## CoNiAs2 [Pmma]
r²SCAN results
bulk modulus: 141 GPa

## PdF2-type MgF2
r²SCAN results
bulk modulus: 116 GPa
measured: bulk modulus 123 GPa (PdF2 type)

## Ca23CeW7PoO48 [P-1]
r²SCAN results
formation energy: -3.00 eV per atom

## Mn3Co20B6 [Fm-3m]
r²SCAN results
maximum on-site magnetic moment: 3.47 Bohr magnetons
J_s: 1.54 T
Fermi-level spin polarization magnitude: 36 %
min(E_non-FM) − E_FM: 26 meV per magnetic atom
measured: Mn3Co20B6 (alloy, Fm-3m): saturation moment per atom 0.6931 μB (6 K, SQUID magnetometry)

## AlGeTe [P-3m1]
vdW-DF3-opt2 results
mean atomic volume: 28.2 Å3/atom

## TiO2 [Fd-3m]
r²SCAN results
mean atomic volume: 12.2 Å3/atom
measured: TiO2 (P42/mnm): volume 10.39 Å³/atom (diffraction)

## RaBiO2(BO3) [P-62c], neutral vacancy on the B sublattice
r²SCAN results
total magnetic moment difference (cell with one vacancy minus perfect cell): 1 Bohr magnetons

## Co2Pt2N [I4/mmm]
r²SCAN results
formation energy: 0.12 eV per atom

## YGe [Pnma]
r²SCAN results
shear modulus: 63 GPa
Young's modulus (Y): 151 GPa

## chalcopyrite-type ZnSiP2
HSE results
calculated smallest direct band-gap energy E_g,dir: 1.96 eV
measured: smallest direct gap 2.96 eV (chalcopyrite, 298 K, at Gamma)

## Hf3O5(TeO3) [P-3]
r²SCAN results
bulk modulus: 83 GPa

## Al32AsP31 [P-43m]
HSE results
calculated E_g: 2.24 eV